BiSbSeTe2, 2D sheet
functional: DFT (PBE)
remark: without LO-TO splitting
maximum zone-center phonon frequency (no LO-TO splitting): 170 cm⁻¹

Pt3PdGeSi3 (Pm), under biaxial strain of +4.5% in the (100) plane
functional: DFT (PBEsol)
cell length a: 5.389 Å
b lattice parameter: 3.771 Å
cell parameter along the c axis: 6.256 Å
density ρ: 11.08 g/cm3
avg. NN distance r_NN: 2.442 Å
shortest center-to-vertex distance in the Pd coordination polyhedron: 2.431 Å

Ti3CN2 (P-3m1)
functional: MS2
cell volume per atom: 9.7 Å³/atom

GeSiO4 (P2), lattice fixed to that of SnSiO4
functional: HSE03
theoretical band gap: 5.13 eV

SnGe (P3m1)
functional: rSCAN
DOS within ~0.2 eV of E_F: 0.477 states/eV per atom
average band velocity magnitude at E_F: 10.06 10⁵ m/s

Sc2GaN3 (I4/mmm), lattice fixed to that of Sc2InN3
functional: SevenNet-l3i5 (machine-learned potential)
modulus of rigidity (Hill average): 87.54 GPa
E_Hill: 216.1 GPa
C11: 281.1 GPa
C12: 20.65 GPa
C13: 107.5 GPa
C33: 187.5 GPa

ZrV5CN5 (P3m1), under biaxial strain of -1% in the (0001) plane
functional: AM05
DOS within ~0.4 eV of E_F: 0.441 states/eV per atom

MgCu2VO4 (P-6m2), -0.5% biaxial strain in the (0001) plane
functional: DFT (PBE)
remark: doubtful
DOS within ~0.2 eV of E_F: 0.199 states/eV per atom
mean biaxial stress (tension positive): -1.093 GPa

Al2AsSb (P-4m2), under biaxial strain of +2% in the (001) plane
functional: PBEsol0
theoretical E_g (direct): 1.877 eV

Zr4Co7Ge6 (Im-3m), +0.8% biaxial strain in the (001) plane
functional: DFT (PBEsol)
theoretical band gap: 0.00 eV

CaZn2P2 (P-3m1), under biaxial strain of -1% in the (0001) plane
functional: DFT (PBEsol)
theoretical E_g (direct): 1.163 eV

LiAc4HgGe2 (R-3m), +2% strain applied along the [0001] axis
functional: r2SCAN meta-GGA
cell volume per atom: 31.3 Å³/atom

Zn4S3Se (P3m1)
functional: r2SCAN meta-GGA
density ρ: 4.453 g/cm3
avg. NN distance r_NN: 2.347 Å
cell length a: 3.854 Å
cell parameter along the c axis: 12.66 Å
average distance from the Zn site to its 4 nearest neighbors: 2.365 Å

TaNb3P4 (Cc), ordered, space group Cc, 38% unlike pairs
functional: WC
theoretical band gap: 0.00 eV

Sn2C (Imma)
functional: PET-MAD-S 1.6 (machine-learned potential)
cell volume per atom: 21.0 Å³/atom

V2Mo2Ge3Si5 (Amm2)
functional: AM05
formation energy from the elements: -0.46 eV atom⁻¹

In3GaTe2Se2 (P3m1), +1% strain applied along the [1-100] axis
functional: r2SCAN+D3(BJ)
cell length a: 4.135 Å
cell parameter along the c axis: 34.30 Å
density ρ: 5.444 g/cm3
avg. NN distance r_NN: 2.678 Å
shortest center-to-vertex distance in the In coordination polyhedron: 2.603 Å
longest In bond length in the first coordination shell: 2.806 Å

W2Se3S, sheet, +1% biaxial strain in its plane
functional: DFT (PBE)
remark: without LO-TO splitting
maximum zone-center phonon frequency (no LO-TO splitting): 378 cm⁻¹

SnGeSe2, 2D sheet, +4% equibiaxial in-plane strain
functional: rev-vdW-DF2
remark: without LO-TO splitting
maximum zone-center phonon frequency (no LO-TO splitting): 220 cm⁻¹

ScCu2AlO4 (P-3m1), lattice fixed to that of ScCu2GaO4
functional: DFT (PBEsol)
remark: without LO-TO splitting
maximum zone-center phonon frequency (no LO-TO splitting): 727 cm⁻¹

Sn5Ge4Si (R3m)
functional: r2SCAN+SOC
remark: doubtful
DOS within ~0.2 eV of E_F: 0.053 states/eV per atom

CaNiGeH (P4/nmm), under biaxial strain of -1% in the (100) plane
functional: r2SCAN meta-GGA
theoretical band gap: 0.00 eV

Hg2BiBr (R-3m), at 2 GPa
functional: r2SCAN meta-GGA
cell volume per atom: 28.7 Å³/atom

4H-SiC, +2% strain applied along the [11-20] axis
functional: revPBE
theoretical band gap: 2.02 eV
experimental value: unstrained SiC (4H, P63mc): band gap = 3.2 eV (indirect)

CdHgBr2I2 (P-4m2), under biaxial strain of +1.5% in the (001) plane
functional: HSE06@PBE
theoretical band gap: 2.11 eV

Pd
functional: MEAM (force field)
K_0: 196 GPa
experimental value: bulk modulus = 193.06 GPa (cubic, 298 K)

In5Sn (C2/m), under biaxial strain of -0.75% in the (010) plane
functional: PET-OMat-S (machine-learned potential)
remark: doubtful: it relaxed to a cell whose proportions differ from the given one's by over 8%
strain energy: 0.566 meV atom⁻¹
mean biaxial stress (tension positive): -0.438 GPa

SnMoSe4, 2D sheet
functional: HSE06 hybrid DFT
theoretical band gap: 0.00 eV

scrutinyite-type SnO2, -1.5% strain applied along the [100] axis
functional: HSE03
theoretical E_g (direct): 2.886 eV
experimental value: SnO2 (Pbcn): band gap = 3.74 eV (film, optical transmission)

Ru3C (Cmcm), at p = 6 GPa
functional: r2SCAN+rVV10
DOS within ~0.2 eV of E_F: 0.884 states/eV per atom

GeSi4C7 (P-6), strained +0.75% in shear between [11-20] and [1-100]
functional: PBE+D3(BJ)
strain energy: 0.414 meV atom⁻¹
τ_shear: 1.361 GPa

cubic PbZrO3 (Pm-3m)
functional: DFT (PBEsol)
formation energy from the elements: -2.51 eV atom⁻¹